DFT results

According to r2SCAN+rVV10, CsEu2F7 (C2/m) has an atomic volume of 18.3 Å³ per atom.
At the r2SCAN level, ZrTi2C (C2/m) shows an atomic volume of 16.1 Å³ per atom.
According to r2SCAN, hexagonal samarium iron boride (SmFe₄B) (P6/mmm) has an atomic volume of 13.4 Å³ per atom.
According to r2SCAN, MnCo3H (I4mm) has an atomic volume of 9.6 Å³ per atom.
At the r2SCAN level, tetragonal gallium silicide (Ga₄Si) (I4₁/a) shows an atomic volume of 18.8 Å³ per atom.
Experimentally, ScN (Fm-3m) has a volume of 11.46 Å³/atom (diffraction). At the r2SCAN level, rock salt scandium(III) nitride shows an atomic volume of 11.4 Å³ per atom.
According to r2SCAN+rVV10, monoclinic BaIrP₂O₈ (C2/m) has an atomic volume of 13.4 Å³ per atom.
According to r2SCAN+rVV10, monoclinic tin molybdenum oxide (SnMoO₃) (P2₁/c) has an atomic volume of 14.2 Å³ per atom.
According to r2SCAN, Cr7Ge (P4/mmm) has an atomic volume of 13.1 Å³ per atom.
According to r2SCAN+rVV10, FeCoRhSbAs4 (P63mc) has an atomic volume of 18.2 Å³ per atom.
At the PBE0 level, Li2AgF6 (P42/mnm) shows an atomic volume of 11.5 Å³ per atom.
According to r2SCAN, rhombohedral copper zinc oxide (Cu₂Zn₂O₃) (R3̄m) has an atomic volume of 13.0 Å³ per atom.
According to r2SCAN, orthorhombic chromium silver germanide (CrAgGe₂) (Cmmm) has an atomic volume of 19.0 Å³ per atom.
At the r2SCAN+rVV10 level, monoclinic SnPdFeGeS₄ (P2₁/c) (no spin) shows an atomic volume of 17.8 Å³ per atom.
According to r2SCAN, monoclinic indium aluminum tin oxide (InAlSnO₄) (Pc) has an atomic volume of 13.1 Å³ per atom.
According to r2SCAN, NbCoOs (Imma) has an atomic volume of 14.4 Å³ per atom.
At the r2SCAN level, Zr5TiN2 (Pmma) shows an atomic volume of 17.4 Å³ per atom.
According to r2SCAN+U, monoclinic gallium chromium oxide (Ga₂CrO₅) (C2/m) has an atomic volume of 10.6 Å³ per atom.
According to r2SCAN+U, cubic potassium iron oxide (K₅Fe₇O₁₃) (F23) has an atomic volume of 18.3 Å³ per atom.
When CoSe (P63/mmc) is measured, the volume is 15.12 Å³/atom (diffraction). According to r2SCAN, tetragonal cobalt monoselenide (P4/nmm) has an atomic volume of 19.3 Å³ per atom.
At the r2SCAN+U level, tetragonal cesium cerium manganese chloride (CsCeMnCl₇) (P4₂/mmc) shows an atomic volume of 29.5 Å³ per atom.
According to r2SCAN, cubic calcium lanthanum gallium antimonide (Ca₃LaGaSb₄) (P4̄3n) has an atomic volume of 31.4 Å³ per atom.
At the r2SCAN level, monoclinic Ti₅Si₂O (C2/c) shows an atomic volume of 14.0 Å³ per atom.
According to PBEsol, cubic Os₂Mo₃SiC (Fd3̄m) has an atomic volume of 13.0 Å³ per atom.
At the r2SCAN+rVV10 level, Mo3S7 (C2) shows an atomic volume of 19.4 Å³ per atom.
According to r2SCAN, tetragonal cesium lead zinc oxide (Cs₂PbZnO₄) (I4̄) has an atomic volume of 20.2 Å³ per atom.
According to r2SCAN, triclinic InRbGeCl₆ (P1̄) has an atomic volume of 31.2 Å³ per atom.
According to r2SCAN+rVV10, triclinic NbAsS₅ (P1̄) has an atomic volume of 22.7 Å³ per atom.
At the r2SCAN level, Mg3CrN4 (Pmn21) shows an atomic volume of 12.0 Å³ per atom.
At the r2SCAN+rVV10 level, monoclinic vanadium phosphorus trisulfide (C2/m) shows an atomic volume of 19.3 Å³ per atom.
According to r2SCAN, tetragonal sodium tungsten silicide (NaWSi₂) (I4/mmm) has an atomic volume of 18.4 Å³ per atom.
According to r2SCAN, hexagonal hafnium titanium boride (Hf₅Ti₂B₂) (P6̄m2) has an atomic volume of 17.1 Å³ per atom.